First-principles data

B4N3P (Cm, No. 8), (010) facet, 6.8 Å film by PBE → calculated electronic band gap 2.05 eV
Au2Cu2In3Sn (P3m1) by PBE → D(E) averaged from about 0.4 eV below to about 0.4 eV above EF 0.390 states/eV per atom
MnNi2, (110)-oriented slab, about 8 Å thick, with Fe for the outermost Ni by PBEsol → E_vac − EF 4.54 eV
MgGa2GeN4 (Pmm2, No. 25), Bi_Ge defect, under +2% of biaxial strain in the (001) plane (on the ordered crystal's own axes), 1 in 4 by PBEsol → lattice parameter a 3.248 Å, b lattice parameter 6.614 Å, unit-cell edge length c 4.523 Å, average distance from the dopant site to its 4 nearest neighbors 2.204 Å, volumetric strain based on volume per atom 2.836 %
Hf2S (P63/mmc, No. 194) by PBEsol → lattice parameter a 3.347 Å, unit-cell edge length c 11.68 Å, density ρ 11.39 g cm⁻³, average nearest-neighbor distance 2.599 Å, shortest interatomic contact 2.599 Å [expt.: a = 3.37, c = 11.79 Å (X-ray diffraction), density 11 g/cm³ (x-ray)]
YInO3 (R32, No. 155) by PBEsol → lattice parameter a 5.610 Å, unit-cell edge length c 14.98 Å, density ρ 6.143 g cm⁻³, average nearest-neighbor distance 2.177 Å, mean separation ⟨d⟩ between indium and its 6 closest neighbors 2.215 Å
Al4TeSeS2, sheet by SCAN (remark: doubtful) → valence band maximum below the vacuum level 5.60 eV
Co2AgCu (P4mm, No. 99), (110) facet, 7.6 Å film by r2SCAN → calculated electronic band gap 0.00 eV